Calculated properties

Na2Au2Ba2TeSe3 [P1] was studied in HSE06, where its calculated band gap equals 2.76 eV.

Experimentally, unstrained Au (Fm-3m) has a plasma energy of 9.1 eV (Drude plasma energy), a plasma energy of 8.89 eV (Drude fit to optical data) and a plasma energy of 9.03 eV (Drude fit by eye to infrared optical constants). Within LDA, fcc gold (+1.5% strain applied along the [111] axis) is found to have a density of states within about 0.2 eV of the Fermi energy of 0.292 states/eV per atom, a Fermi-surface average of vF of 13.18 10⁵ m/s, a Drude plasma energy ħω_p averaged over directions of 8.799 eV, an ωp (basal plane) of 8.828 eV, a c-axis unscreened plasma energy of 8.740 eV and a ⟨ρλ⟩ (orientational average) of 8.520 10⁻¹⁶ Ω m².

Hg2Be2STe3 [Pmm2, no. 25] (biaxial ε∥ = -2%, (001) plane) was studied in GGA-PBEsol, where its average volume per atom equals 25.0 Å3/atom.

hexagonal gallium monotelluride [P63/mmc, no. 194] (-1.2% strain applied along the [1-100] axis) was studied in r2SCAN+D3(BJ), where its lowest optical phonon frequency at Γ (imaginary shown as negative) equals 16.12 cm-1.

Ga3AlS2Se4 [Cm, no. 8] was studied in r²SCAN (remark: without LO-TO splitting), where its highest phonon wavenumber at q = 0 (without LO–TO splitting) equals 476 cm-1.

PH4Br (phosphonium bromide) [P4/nmm, no. 129] (shear strain of +4.5% between the [100] and [001] directions) was studied in MACE-MPA-0+D3(BJ) (machine-learned potential) (remark: without LO-TO splitting), where its highest phonon wavenumber at q = 0 (without LO–TO splitting) equals 2324 cm-1.

Within PET-OMat-S (machine-learned potential), Zn3Al [R-3m, no. 166] (biaxial ε∥ = -1.5%, (0001) plane) is found to have an average volume per atom of 15.4 Å3/atom.

Na2CdZn3AlGaO8 [P1] was studied in r²SCAN, where its formation enthalpy equals -1.96 eV per atom.